Calculated properties

Crystal, Symmetry, Case, lab value, Functional, Result
BaAg2TiS4, I-42m, -, -, DFT (r2SCAN), density 4.56 g/cm³; energy above competing phases 10 meV/atom; cohesive energy 4.29 eV/atom
Li₄MnRh₆P₆, Im3̄m, -, -, DFT (r2SCAN), largest atomic moment 3.06 μB; magnetisation 0.00 T; size of the spin polarisation at Fermi level 0.0 %; lead of parallel spins over the best other order -49 meV per magnetic atom
LaTc₃Si₂, P6/mmm, -, -, DFT (r2SCAN), energy of formation -0.39 eV per atom
Nd2Ti2O5S2, I4/mmm, -, -, hybrid DFT (HSE06), volume 15.5 Å³ per atom
rutile (titanium dioxide), -, -, density = 4.25 g/cm³ (rutile), vdW-DF3-opt2, density 4.23 g/cm³; energy above competing phases 9 meV/atom
ilmenite-type calcium metaplumbate, -, -, -, DFT (r2SCAN), calculated Kane energy of the transition across the least direct gap 0.47 eV; calculated height of the onset of absorption above the band gap 0.27 eV
ThGa2, P6/mmm, -, -, "phonons alone in r2SCAN, at 300 K", mean free path of electrons at 300 K 17.6 nm
BiTaO4, P2/c, -, -, "r2SCAN, of the electrons alone", refractive index 2.394; birefringence 0.205
Na₂Pb₂O₃, R3c, -, -, DFT (r2SCAN), density-of-states mass of the electrons 2.50 mₑ; electron mass in the lightest direction 0.59 mₑ; electron mass in the heaviest direction 1.30 mₑ; electrons' distance to the next band at their edge 0.56 eV; density-of-states mass of the holes 2.56 mₑ; hole mass in the lightest direction 1.02 mₑ
BiHg₂F₅, Amm2, -, -, optB86b-vdW, energy of formation -1.84 eV per atom
ordered Na₀.₅Li₀.₅As, P2₁/c, -, -, DFT (r2SCAN), density 3.40 g/cm³; energy above competing phases 19 meV/atom; cohesive energy 2.63 eV/atom
RbScS₂, R3̄m, -, -, "r2SCAN with independent particles and HSE06's gap, at long wavelengths", long-wave birefringence by independent particles 0.120; long-wave refractive index by independent particles 2.24
CsBiOSe, P4/nmm, -, -, "PBEsol, harmonic", "lowest optical phonon at Γ (negative if imaginary) by PBEsol 40 cm⁻¹; highest phonon at Γ without the LO shift by PBEsol 621 cm⁻¹; lowest phonon among the waves that double the cell (negative if imaginary) by PBEsol 20 cm⁻¹; most imaginary phonon (negative, or 0 if there is none) by PBEsol 0 cm⁻¹; highest phonon by PBEsol 627 cm⁻¹; mean phonon frequency by PBEsol 135 cm⁻¹"
rutile SnO2, P42/mnm, -, static permittivity = 12.6, r2SCAN+rVV10, static permittivity 11.1
NaLiCO3, P-62m, -, "NaLiCO3 (P1): volume = 10.78 Å³/atom (295 K, diffraction)", HSE06+D3, volume 10.7 Å³ per atom
SrPtGe, Pnma, compare: structure, -, RPBE, volume in RPBE 22.76 Å³ per atom; formation energy in RPBE -0.753 eV per atom
CaLa₃P₂Te₂, R3̄m, -, -, DFT (r2SCAN), energy of formation -1.90 eV per atom
LiPtCu₆, P4/mmm, -, -, DFT (r2SCAN), density 10.17 g/cm³; energy above competing phases 17 meV/atom; cohesive energy 3.97 eV/atom; states at Fermi level 0.24 per eV per atom
AgBiS2, P4/nmm, -, "AgBiS2 (matildite, P-3m1): density = 7.07 g/cm³", DFT (r2SCAN), density 6.41 g/cm³; energy above competing phases 104 meV/atom; cohesive energy 2.98 eV/atom
NaAgAs₂Te₄, C2/m, -, -, r2SCAN+rVV10, volume 27.4 Å³ per atom
PbLuInS₄, Pnma, start: r²SCAN, -, GW (G0W0 from r2SCAN), calculated band gap 2.45 eV
PbMg(CO₃)₂, R3̄, -, -, DFT (r2SCAN), "highest vibration at Γ, without the longitudinal shift 1440 cm⁻¹; strongest Raman line between 120 and 400 cm⁻¹ 153 cm⁻¹; scattering efficiency of the strongest Raman line between 120 and 400 cm⁻¹ 56.9 10⁻⁹ per cm and steradian; scattering efficiency of all the Raman lines between 120 and 400 cm⁻¹, longitudinal ones aside 100.1 10⁻⁹ per cm and steradian; share of the strongest Raman line between 120 and 400 cm⁻¹ in the spectrum's area 29 %"
Li₂Pd₂Al, R3̄m, -, -, DFT (r2SCAN), width of the hyperbolic range of photon energy 0.00 eV; chroma C* 5; lightness L* 83; redness a* 1; yellowness b* 5; least plasma energy over polarisations 5.82 eV
HfNiIr₅Zn, P4/mmm, -, -, "the learned potential PET-OMATPES, at its own relaxed structure and not DFT's", "volume in a learned potential, at its own relaxed structure 14.22 Å³ per atom; formation energy in a learned potential, at its own relaxed structures -0.449 eV per atom; energy above rivals in a learned potential, at its own relaxed structures 66 meV per atom"